Simulation summary

We ran DFT-r2SCAN on KBa3RuO6 (R-3c) and found that its maximum sphere-projected spin moment is 1.58 μB, its average spin splitting in the highest 1 eV of occupied states is 0.011 eV, its avg. spin splitting (CBM to CBM + 1 eV) is 0.004 eV and its energy difference E_non-AM − EAM between the most stable non-altermagnetic and altermagnetic orders is 4.3 meV per magnetic atom. When U4FeGa12 (Im-3m) is calculated with DFT-r2SCAN, the maximum sphere-projected spin moment is 2.36 μB. When monoclinic Tl₃Mn₂PaTe₆ (C2/m, no. 12) is calculated with r²SCAN+rVV10, the maximum sphere-projected spin moment is 4.43 μB. We ran DFT-r2SCAN on Mn6Ga3C2N (C2/m) and found that its maximum sphere-projected spin moment is 2.67 μB and its energy difference E_non-AM − EAM between the most stable non-altermagnetic and altermagnetic orders is -47 meV per magnetic atom. We ran r²SCAN+rVV10 on orthorhombic NiSe₅ (Cmmm, no. 65) and found that its maximum sphere-projected spin moment is 0.69 μB. We ran DFT-r2SCAN on RuSbO4 (P2/c) and found that its maximum sphere-projected spin moment is 0.63 μB. We ran DFT-r2SCAN on MnAl (P4/nmm) and found that its maximum sphere-projected spin moment is 3.20 μB. In the lab, MnAl (τ, P4/mmm) shows an ordered moment of 1.94 μB (for Mn). We ran DFT-r2SCAN on tetragonal Co₂ZnSn (P4/mmm, no. 123) and found that its maximum sphere-projected spin moment is 1.10 μB, its average spin splitting in the highest 1 eV of occupied states is 0.158 eV, its avg. spin splitting (CBM to CBM + 1 eV) is 0.13 eV, its maximum spin polarisation of the current is 15 % and its energy difference E_non-AM − EAM between the most stable non-altermagnetic and altermagnetic orders is 4.9 meV per magnetic atom. We ran DFT-r2SCAN on tetragonal Mg₂CoIr₅B₂ (P4/mbm, no. 127) and found that its maximum sphere-projected spin moment is 2.30 μB and its energy difference E_non-AM − EAM between the most stable non-altermagnetic and altermagnetic orders is -66 meV per magnetic atom. When monoclinic HfTi₄Ta (C2/m, no. 12) is calculated with DFT-r2SCAN, the maximum sphere-projected spin moment is 0.95 μB. We ran DFT-r2SCAN on rhombohedral Ta₃V₃Sn₂ (R32, no. 155) and found that its maximum sphere-projected spin moment is 0.86 μB. We ran DFT-r2SCAN on MgMnPdAu (F-43m) and found that its maximum sphere-projected spin moment is 4.23 μB. We ran r²SCAN+U on tetragonal Ca₂VO₄ (I4̄2d, no. 122) and found that its maximum sphere-projected spin moment is 0.71 μB, its average spin splitting in the highest 1 eV of occupied states is 0.000 eV, its avg. spin splitting (CBM to CBM + 1 eV) is 0.004 eV and its energy difference E_non-AM − EAM between the most stable non-altermagnetic and altermagnetic orders is 1.0 meV per magnetic atom. When orthorhombic CuFeAlO₄ (C222₁, no. 20) is calculated with r²SCAN+U, the maximum sphere-projected spin moment is 3.97 μB, the average spin splitting in the highest 1 eV of occupied states is 0.021 eV and the avg. spin splitting (CBM to CBM + 1 eV) is 0.002 eV. When PdV3S6 (P-1) is calculated with DFT-r2SCAN, the maximum sphere-projected spin moment is 1.32 μB. We ran DFT-r2SCAN on CuFe2S4 (R3m) and found that its maximum sphere-projected spin moment is 1.79 μB. When rhombohedral AgRuO₃ (R3̄, no. 148) is calculated with DFT-r2SCAN, the maximum sphere-projected spin moment is 1.34 μB. When L12 Mn₃Ge (Pm3̄m, no. 221) is calculated with DFT-r2SCAN, the maximum sphere-projected spin moment is 3.51 μB. In the lab, it shows an ordered moment of 0.87 μB (powder, for Mn, saturation magnetisation per Mn). When Ba2Cu2RhF12 (P-1) is calculated with r²SCAN+U, the maximum sphere-projected spin moment is 0.81 μB. When orthorhombic CrGeOS (Amm2, no. 38) is calculated with r²SCAN+rVV10, the maximum sphere-projected spin moment is 2.23 μB. When orthorhombic Co₆CuGa₅ (Immm, no. 71) is calculated with DFT-r2SCAN, the maximum sphere-projected spin moment is 1.11 μB and the energy difference E_non-AM − EAM between the most stable non-altermagnetic and altermagnetic orders is -49 meV per magnetic atom. We ran r²SCAN+U+rVV10 on cubic Tl₂MnCl₆ (Fm3̄m, no. 225) and found that its maximum sphere-projected spin moment is 3.13 μB. When monoclinic Cu₂ZnB₂O₆ (P2₁/c, no. 14) is calculated with r²SCAN+U, the maximum sphere-projected spin moment is 0.71 μB and the energy difference E_non-AM − EAM between the most stable non-altermagnetic and altermagnetic orders is -3.3 meV per magnetic atom. We ran r²SCAN+U on trigonal AgMnScCl₆ (P3̄1c, no. 163) and found that its maximum sphere-projected spin moment is 4.49 μB. We ran r²SCAN+U+rVV10 on cubic Rb₂MnCl₆ (Fm3̄m, no. 225) and found that its maximum sphere-projected spin moment is 3.16 μB. When K4HgPu3O12 (P-1) is calculated with r²SCAN+U, the maximum sphere-projected spin moment is 2.13 μB. When PuIr3B2 (P6/mmm) is calculated with DFT-r2SCAN, the maximum sphere-projected spin moment is 4.93 μB. We ran r²SCAN+rVV10 on orthorhombic Ba₂NiNpS₅ (Cmc2₁, no. 36) and found that its maximum sphere-projected spin moment is 2.91 μB and its energy difference E_non-AM − EAM between the most stable non-altermagnetic and altermagnetic orders is -16 meV per magnetic atom. When monoclinic Mn₂Pd₈Sn (C2/m, no. 12) is calculated with DFT-r2SCAN, the maximum sphere-projected spin moment is 4.16 μB. When monoclinic Cr₂IrTe₆ (C2/m, no. 12) is calculated with r²SCAN+rVV10, the maximum sphere-projected spin moment is 3.06 μB. We ran r²SCAN+rVV10 on NiCrTe4 (C2/m) and found that its maximum sphere-projected spin moment is 2.94 μB. When orthorhombic Sc₆FeRu₅ (Immm, no. 71) is calculated with DFT-r2SCAN, the maximum sphere-projected spin moment is 2.78 μB.